With DFT-PBE, we obtain for a two-dimensional structure of ordered WSe1.5Te0.5 (+0.8% in-plane biaxial strain) (remark: doubtful) a conduction band minimum below the vacuum level of 3.47 eV. With PET-OMat-S (machine-learned potential), we obtain for TiSiC2 in P63mc, no. 186 ([1-100]–[0001] shear strain: +2.25%) a total energy per atom referenced to zero strain of 1.055 meV per atom and a τ of 1.244 GPa. Calculations on ordered SrZr0.5Ti0.5O3 in P4/mmm, no. 123 with DFT-PBEsol yield a formation energy of -3.27 eV per atom. Calculations on Pt2In3Ga in P-4m2 with MACE-MPA-0 (machine-learned potential) yield an elastic constant C44 of 22.91 GPa, a polycrystalline Poisson's ratio ν (Hill average) of 0.379, a polycrystalline longitudinal elastic wave velocity vl of 3.325 km/s, a shear sound speed (polycrystalline) of 1.467 km/s and an elastic-constant Debye temperature TD of 176.9 K. Calculations on Li2ScAsS4 in C2/m with DFT-r2SCAN yield a calculated density of 3.046 g/cm³, a mean nearest-neighbor separation of 2.575 Å, a unit-cell parameter a of 12.31 Å, a lattice parameter b of 3.675 Å, a unit cell dimension c of 6.413 Å and a cell angle beta (conventional cell) of 100.1 deg. With DFT-PBEsol, we obtain for ordered W0.25Mo0.75N in C2/m, no. 12 a V/N of 9.8 Å³ per atom. With DFT-PBEsol, we obtain for Cs2SnI6 in Fm-3m (+1.5% biaxial strain in the (001) plane) (remark: without LO-TO splitting) an ω_max(Γ) of 159 1/cm. With PBE+U, we obtain for Co3Nb4O13 in R3m, no. 160 a formation energy of -2.37 eV per atom. With DFT-PBEsol, we obtain for ordered In0.75Ga0.25N in P-43m, no. 215 (under biaxial strain of +2.4% in the (110) plane) a V/N of 14.8 Å³ per atom. With DFT-PBE, we obtain for Sr2OsH6 in Fm-3m, no. 225 a V/N of 12.4 Å³ per atom. Calculations on rhombohedral BiFeO3 in R3c, no. 161 (under biaxial strain of +1.2% in the (0001) plane) with SevenNet-0 (machine-learned potential) yield a V/N of 13.2 Å³ per atom. When unstrained BiFeO3 (R3c) is measured, the volume is 12.36 Å³/atom (296 K, diffraction). Calculations on AuCuSn8 in C222, no. 21 with DFT-PBEsol yield a V/N of 24.1 Å³ per atom.